crystal  space group  system  method  remark  result  experimental value
CNb  P-6m2, No. 187  -  HISS  -  volume 11 Å³ per atom  CNb (Fm-3m): volume = 11.16 Å³/atom (diffraction)
Ca2Pd3Ga  R-3m  -  DFT-LDA  -  formation energy -0.8 eV per atom  -
Ag3P11  Cm  +2% biaxial strain in the (100) plane, other dimensions held  r2SCAN meta-GGA  -  onset of strong absorption (10 per μm) 2.000 eV; reflectance at 589 nm 37.29 %; refractive index at 589 nm 4.040; extinction coefficient at 589 nm 0.608; refractive index at 193 nm 1.871; extinction coefficient at 193 nm 2.059  -
F4MnTl2  I4/mmm, No. 139  -  rSCAN  -  theoretical band gap 1.2 eV  -
SSe2TeZn4  I-42m, No. 121  -  HSE06 hybrid DFT  -  volume 24 Å³ per atom  -
scheelite SrWO4  I41/a  -1.2% biaxial strain in the (110) plane  PET-OMAD-S (machine-learned potential)  -  volume 14 Å³ per atom  -
Ga3AlPAs3  Pmm2  +3% uniaxial strain along [100]  MGGAC  -  theoretical band gap 1.9 eV  -
Al2AsB2P3  P3m1, No. 156  -  r2SCAN meta-GGA  -  volume 16 Å³ per atom  -
TaPt2Al5  I4/mmm  -  DFT (PBEsol)  -  lowest optical phonon at the zone centre (negative if imaginary) 87.28 cm⁻¹  -
Ca4NiSe5  R-3m, No. 166  -  DFT (PBEsol)  -  electron effective mass 1.67 electron masses  -
Ge3Pt7Si  P-6m2, No. 187  -  SevenNet-l3i5 (machine-learned potential)  -  volume 16 Å³ per atom  -
GeNb2SiTa  Pmc2_1, No. 26  -  PET-MAD-S 1.6 (machine-learned potential)  -  formation energy -0.6 eV per atom  -
BiNp  Fm-3m, No. 225  -  DFT (PBEsol)  -  volume 31 Å³ per atom  -
Co3Pt5  P4/mmm  -  DFT-LDA  -  volume 13 Å³ per atom  -
In2O  Imma, No. 74  -  SevenNet-l3i5 (machine-learned potential)  -  volume 20 Å³ per atom  -
Cd2SnSe3S  Cm  Cm order with 67% unlike pairs  DFT (PBEsol)  -  volume 28 Å³ per atom  -
Mo5NbW4  P4/mmm, No. 123  uniaxial strain ε = +2% along [001]  DFT (PBEsol)  doubtful  energy relative to the unstrained cell 8.002 meV/atom  -
GaSiGe2C3N  Pm  -  HSE06 hybrid DFT  -  lattice constant a 5.205 Å; lattice constant b 3.173 Å; lattice constant c 5.488 Å; density 5.369 g/cm³; mean distance to the nearest neighbour 1.910 Å; β of the conventional cell 90.18 °  -
In2S8Zn5  I-4m2, No. 119  -  DFT (PBEsol)  -  bulk modulus 59 GPa  -
Al3Co2Ti3  P-62m, No. 189  -  r2SCAN meta-GGA  -  bulk modulus 149 GPa  -
Ni4W5  I4/mmm, No. 139  -  DFT (PBEsol)  -  volume 13 Å³ per atom  -
La4O10PbSn  P2/m, No. 10  uniaxial strain ε = +3% along [010]  HSE06 hybrid DFT  -  volume 14 Å³ per atom  -
Al2Hf6Pt  P-62m, No. 189  +1.6% strain along the [1-100] axis, no transverse cell relaxation  DFT (PBEsol)  -  reflectance at 589 nm 53.71 %; refractive index at 589 nm 3.956; extinction coefficient at 589 nm 3.102; refractive index at 193 nm 1.568; extinction coefficient at 193 nm 1.988  -
YbPdAs  P-62m  at 6 GPa  HSE06 hybrid DFT  4f levels left out  theoretical band gap 0.0 eV  -
Ba2CuInO3S  P4/nmm, No. 129  -  PET-OMAD-S (machine-learned potential)  -  volume 17 Å³ per atom  -
Cl4GeRb2  C2/m, No. 12  -  r2SCAN meta-GGA  -  mean distance from the Ge site to its 6 nearest neighbours 2.700 Å  -
C5H8F4N2O  C2/c, No. 15  under an applied pressure of 1 GPa  optB88-vdW  -  theoretical smallest direct gap 4.340 eV  -
Ge2LuO7Sc  C2, No. 5  -  revTPSS  -  electron effective mass 0.42 electron masses  -
Ca5CrSe6  C2/m, No. 12  -  EV93  doubtful: the gap is so narrow that the bands may be crossed or inverted  theoretical band gap 0.0 eV  -
ScNbCu4Ga2  P4/mmm  -  DFT (PBEsol)  -  reflectance at 589 nm 59.34 %; refractive index at 589 nm 2.998; extinction coefficient at 589 nm 3.676; refractive index at 193 nm 1.226; extinction coefficient at 193 nm 2.541  -
Ga3Np  P4/mmm, No. 123  uniaxial strain ε = +1.5% along [110]  PBEsol+SOC  not the ground state  density of states within about 0.4 eV of the Fermi level 1.526 states/eV per atom; largest spin moment on one atom 3.038 μB; largest orbital moment on one atom, in size 3.055 μB  unstrained Ga3Np (Pm-3m): ordered moment = 1.5 μB (for Np, Mössbauer spectroscopy)
MgVO3  Cmcm  -1% biaxial strain in the (010) plane  LDA+U  -  magnetic moment 0.2 μB per atom  -